Calculated properties

We ran HSE06+D3 on C$_{16}$H$_4$F$_6$P$_2$S$_2$ (space group P-1) and found that its calculated band gap is 2.3 eV.
We ran r²SCAN on tetragonal CsO$_2$ (biaxially strained by -1.2% in the (001) plane) (remark: without LO-TO splitting) and found that its highest zone-center phonon is 1192 cm⁻¹. As measured, unstrained CsO2 (I4/mmm) has a highest zone-centre phonon of 1137 cm⁻¹ (300 K, Raman).
We ran GGA-PBEsol on MnTaMoIr (space group F-43m) and found that its elastic Debye temperature is 370.0 K.
We ran TM on MgZrTe2 (space group P63/mmc) (remark: doubtful: the gap is so narrow that the bands may be inverted) and found that its hole mass (harmonic mean over directions) is 0.688 m_e.
When NbWMoTe$_6$ (space group P3m1) is calculated with HSE, the calculated band gap is 0.0 eV.
We ran r²SCAN on LaLuTa$_2$N$_4$O$_2$ (space group Fmm2) and found that its onset of strong absorption (10 per μm) is 2.055 eV, its reflectance at 589 nm is 32.58 %, its refractive index at 589 nm is 3.579, its extinction coefficient at 589 nm is 0.517, its refractive index at 193 nm is 2.202 and its extinction coefficient at 193 nm is 1.280.
We ran vdW-DF3-opt2 on C$_2$N$_2$ (space group Pbca) and found that its electron effective mass is 2.37 electron masses.
When CoPd$_4$Ni$_2$Cu (space group P4mm) (biaxially strained by +1% in the (001) plane) is calculated with GGA-PBEsol, the calculated band gap is 0.0 eV.
We ran HSE03 on NaS (space group Cmce) and found that its calculated band gap is 2.7 eV.
We ran GGA-PBEsol on Ca$_2$LaInCu$_2$Se$_6$ (space group Pm) and found that its volume is 24 Å³ per atom.
When BaRuPtO$_6$ (space group P312) is calculated with r²SCAN, the density of states within about 0.4 eV of the Fermi level is 0.313 states/eV per atom, the spin polarisation near the Fermi level is 81.15 % and the largest spin moment on one atom is 1.514 μB.
When CoPt$_2$Zn (space group P4mm) is calculated with HSE, the formation energy is -0.4 eV per atom.
We ran r²SCAN on wurtzite-stannite Cu$_2$CdGeS$_4$ (+1.6% uniaxial deformation along [001], cell otherwise fixed) and found that its electron effective mass is 0.14 electron masses.
We ran r²SCAN+D3(BJ) on GeBiTe$_3$ (space group P-31m) (remark: doubtful) and found that its electron effective mass is 0.19 electron masses.
We ran GGA-PBEsol on Fe3Ga2Si4 (space group Cmcm) (on the lattice of Fe3Al2Si4) and found that its density of states within about 0.4 eV of the Fermi level is 0.324 states/eV per atom.
When NaScTe$_2$ (space group R-3m) is calculated with LAK, the onset of strong absorption (10 per μm) is 1.907 eV, the reflectance at 589 nm is 31.64 %, the refractive index at 589 nm is 3.426, the extinction coefficient at 589 nm is 0.677, the refractive index at 193 nm is 2.350 and the extinction coefficient at 193 nm is 1.694.